Simulation summary

orthorhombic PbGeSSe (Pmc21), (010) plane strained biaxially by -0.5%
functional: PET-OMAD-S (machine-learned potential)
volume per atom: 23.6 Å³/atom

triclinic MoWTeSe3 (P1), uniaxial strain ε = +1% along [001]
functional: GLLB-SC
hole effective mass m_h* harmonically averaged over directions: 1.090 m_0

trigonal HfGe2SiO8 (P3m1)
functional: AM05
volume per atom: 22.2 Å³/atom

rhombohedral Ga3InP4 (R3m)
functional: PET-OMAD-S (machine-learned potential)
ΔE_f: -0.33 eV per atom

WSe3 (C2/m)
functional: DFT-PBE
DOS within ~0.4 eV of E_F: 0.554 states/eV per atom

trigonal PtTaS2Se2 (P-3m1), (0001) plane strained biaxially by +1%
functional: PBE+D3(BJ)
unit-cell parameter a: 3.546 Å
lattice parameter c: 10.94 Å
density: 8.336 g cm⁻³
mean nearest-neighbour distance: 2.499 Å
shortest bond length from Pt to its first coordination sphere: 2.387 Å
maximum first-shell Pt–neighbour separation r_max: 2.387 Å

wurtzite AlN
functional: DFT (LDA)
calculated energy gap: 4.58 eV
experimental value: band gap 6.2 eV (wurtzite, 298 K)

rhombohedral Al2AgNi (R3m), (0001) plane strained biaxially by +3%
functional: EAM (force field)
volume per atom: 16.0 Å³/atom

orthorhombic Al4GaP5 (Imm2), uniaxial strain ε = +1% along [010]
functional: LAK
m_e*: 0.37 m_0

trigonal BAlN2 (P3m1)
functional: GW (G0W0 from PBE)
calculated direct band gap: 6.934 eV

hexagonal VTi (P-6m2)
functional: WC
calculated energy gap: 0.00 eV

SrMn2BiO6 (I4mm), spins alternating (101) planes
functional: DFT (LDA)
volume per atom: 10.8 Å³/atom

Ni3TeO6 (R3), -1% biaxial strain in the (0001) plane
functional: DFT-r2SCAN
net spin moment: 0.20 μ_B/atom

Pt4Ni4Ge3Si5 (Pm)
functional: DFT-PBE
remark: doubtful: it includes the strain energy of another functional's geometry
ΔE_f: -0.47 eV per atom

CdMnSSe (R3m)
functional: DFT-PBEsol
remark: not the ground state
ΔE_f: -0.40 eV per atom

BiCl3, 2D form
functional: PBEsol+D3
E_vac − E_CBM: 4.27 eV

Ni2NBr (P-6m2), at 10 GPa
functional: DFT-PBEsol
volume per atom: 11.4 Å³/atom

tetragonal AlRuLa2O6 (P4/mmm)
functional: DFT-PBEsol
DOS within ~0.2 eV of E_F: 0.347 states/eV per atom
spin polarization P close to the Fermi level: -7.07 %
highest spin moment of any atom: 0.206 μ_B

tetragonal NiCo2Ag (I4/mmm)
functional: SevenNet-l3i5 (machine-learned potential)
elastic constant C44: 90.43 GPa
Poisson's ratio (Hill): 0.340
speed of sound (longitudinal, polycrystalline): 5.365 km/s
transverse sound velocity v_t of the polycrystalline aggregate: 2.645 km/s
elastic-constant Debye temperature T_D: 379.2 K

monoclinic Al3GaIn2N6 (Cm), (001) plane strained biaxially by +0.75%
functional: DFT-PBE
remark: doubtful
hole effective mass m_h* harmonically averaged over directions: 0.573 m_0

Zn3SiO5 (R3m)
functional: SevenNet-l3i5 (machine-learned potential)
lowest zone-center optical phonon frequency (negative if imaginary): -66.75 cm^-1

In4Ga4Sb3As5 (P3m1)
functional: MACE-MPA-0 (machine-learned potential)
remark: without LO-TO splitting
highest-frequency Γ mode without LO–TO splitting: 232 cm^-1

orthorhombic PbCs2O3 (Cmcm), (001) plane strained biaxially by +1%
functional: MACE-MPA-0+D3(BJ) (machine-learned potential)
E_strain: 1.137 meV per atom
mean in-plane stress σ_∥ (positive = tensile): 0.777 GPa

tetragonal Al2NiNb (I-4m2), +2% axial strain along [100] at fixed cross-section
functional: MACE-MPA-0 (machine-learned potential)
E_strain: 3.324 meV per atom
σ_uniaxial (tensile > 0): 3.522 GPa

orthorhombic ZnMg2O3 (Immm), (010) plane strained biaxially by -2.4%
functional: DFT-PBEsol
ε_s: 13.8

monoclinic Pt3TaS2Se6 (Pm), (010) plane strained biaxially by -2%
functional: PBE+D3(BJ)
E_strain: 5.895 meV per atom
mean in-plane stress σ_∥ (positive = tensile): -2.398 GPa

tetragonal ZnPbTe2 (P-4m2), in the unit cell of HgZnTe2
functional: DFT-HSE06
calculated energy gap: 0.61 eV

orthorhombic Ni2Ge (Pnma), (100) plane strained biaxially by +0.5%
functional: DFT-PBE
volume per atom: 12.0 Å³/atom

BiTaTe2Se2, sheet
functional: DFT-PBE
E_vac − E_F: 5.19 eV

rhombohedral TiBaO3, uniaxial strain ε = +2% along [0001]
functional: DFT-PBE
volume per atom: 13.8 Å³/atom
experimental value: unstrained TiBaO3 (R3m): volume 12.83 Å³/atom (diffraction)

monoclinic Y2SiGeO7 (Cm)
functional: DFT-PBEsol
volume per atom: 13.5 Å³/atom

orthorhombic CuAgO4 (Imma), uniaxial strain ε = +2% along [010]
functional: DFT (LDA)
DOS within ~0.4 eV of E_F: 0.784 states/eV per atom
highest spin moment of any atom: 0.014 μ_B